| Formula | Symmetry | Method | Atomic volume [Å3/atom] | experiment |
|---|---|---|---|---|
| orthorhombic Al2Zn | Immm, no. 71 | r²SCAN | 15.6 | - |
| rhombohedral AlInSe3 | R3m, no. 160 | r²SCAN | 26.2 | - |
| orthorhombic GaTcZr | Imma, no. 74 | r²SCAN | 16.8 | - |
| monoclinic Mo2Li2O7 | C2/m, no. 12 | r²SCAN | 13.1 | - |
| orthorhombic Nb3GeC | Cmcm, no. 63 | r²SCAN | 14.8 | - |
| brucite Mg(OH)2 | P-3m1 | rev-vdW-DF2 | 8.1 | volume 8.15 Å³/atom (diffraction) |
| MgZrRhTl | F-43m | r2SCAN+rVV10 | 18.1 | - |
| WO3 | P63/m | r²SCAN | 15.4 | WO3 (P21/c): volume 13.24 Å³/atom (diffraction) |
| tetragonal CuTiSiAs | P4/nmm, no. 129 | r2SCAN+rVV10 | 14.4 | - |
| Ra2MgPdH6 | Fm-3m | r²SCAN | 14.4 | - |
| tetragonal ZnSrSb2 | P4/nmm, no. 129 | r2SCAN+rVV10 | 27.4 | ZnSrSb2 (Pnma): volume 28.08 Å³/atom (diffraction) |
| KTaO3 | Pm-3m | HSE06+D3 | 12.4 | volume 12.69 Å³/atom (298 K, diffraction) |
| tetragonal BaNa2SbH | P4/mmm, no. 123 | r2SCAN+rVV10 | 26.4 | - |
| Li2C2O4 | P21/c | HSE06+D3 | 9.1 | - |
| triclinic Hf3Cl10 | P-1, no. 2 | r2SCAN+rVV10 | 27.6 | - |
| rhombohedral AlScMgO4 | R3m, no. 160 | r²SCAN | 10.8 | - |
| cubic AlIn2NaF6 | Fm-3m, no. 225 | r2SCAN+rVV10 | 14.0 | - |
| tetragonal InHg2Li | P4/mmm, no. 123 | r2SCAN+rVV10 | 20.9 | - |
| tetragonal Al4ZnNi2Ti | I4/mmm, no. 139 | r²SCAN | 13.5 | - |
| tetragonal BaSb2Te5 | P4/mmm, no. 123 | r²SCAN | 35.0 | - |
| cubic AuCs2 | Fm-3m, no. 225 | r²SCAN | 53.4 | - |
| trigonal Bi2SrO6 | P-31m, no. 162 | rev-vdW-DF2 | 16.2 | volume 15.77 Å³/atom (diffraction) |
| BaPd2As2 | P4/mmm | r²SCAN | 22.3 | - |
| trigonal HgAsO3 | P-31m, no. 162 | HSE06 | 15.7 | - |
| Ca2MgGa2N4 | Cm | r²SCAN | 13.5 | - |
| monoclinic CdS2C2N2 | P2_1/c, no. 14 | r²SCAN | 20.0 | - |
| orthorhombic FeGeSe2 | Pmn2_1, no. 31 | r²SCAN | 24.2 | - |
| cubic BiTl | Pm-3m, no. 221 | r2SCAN+rVV10 | 30.0 | - |
| monoclinic Li11Ge2Si2 | C2/m, no. 12 | r²SCAN | 14.6 | - |
| orthorhombic TiNd2O2Se3 | C222_1, no. 20 | r2SCANh | 21.2 | - |
| triclinic Na2As2SeS3 | P1, no. 1 | r²SCAN | 24.4 | - |
| hexagonal CdMgLu | P-6m2, no. 187 | r2SCAN+rVV10 | 23.4 | - |